First-principles data

When a sheet of GeSe is calculated with DFT (LDA), the wavenumber of the lowest-lying optical phonon at the Brillouin zone centre (negative if imaginary) is 69.66 cm-1.
When SnGeSi4N8 [No. 6] (under uniaxial strain of +2.4% in the [100] direction, other dimensions fixed) is calculated with HSE06@PBE, the calculated bandgap is 3.84 eV.
We ran DFT-PBE on Fe13Co3 [No. 123] and found that its DOS within ~0.4 eV of E_F is 0.709 states/eV per atom, its spin polarization P close to the Fermi level is 0.83 % and its maximum site-projected spin moment is 2.531 Bohr magnetons.
We ran DFT-PBE on TiAl3-type TaGa3 and found that its V/N is 16.2 Å³/atom. When it is measured, the volume is 16.05 Å³/atom (diffraction).
We ran DFT (LDA) on CuIn2 [No. 225] (in the unit cell of AuIn2) and found that its DOS within ~0.2 eV of E_F is 0.369 states/eV per atom and its mean Fermi velocity ⟨v_F⟩ is 12.23 10⁵ m/s.
We ran DFT-PBEsol on MgZnO2 [No. 15] and found that its ΔH_f is -2.07 eV/atom.
When In2ClI [No. 38] is calculated with DFT-HSE06, the calculated bandgap is 1.52 eV.
We ran DFT-PBE on AlIn3PAs3 [Pm] and found that its V/N is 27.0 Å³/atom.
We ran DFT-r2SCAN on MoCo [No. 166] (remark: not the ground state; doubtful) and found that its V/N is 13.5 Å³/atom.
When MgTiHg6 [No. 187] is calculated with DFT-PBE, the V/N is 21.7 Å³/atom.
We ran DFT-PBEsol on Ni2Pt2GeSi3 [No. 6] (under 7.5 GPa pressure) and found that its DOS within ~0.4 eV of E_F is 0.269 states/eV per atom.
When GaAlNAs [No. 25] (+1.5% uniaxial strain parallel to [100]) is calculated with DFT-r2SCAN, the maximum first-shell As–neighbour separation r_max is 2.378 Å and the ⟨ε_⊥⟩ is -0.474 %.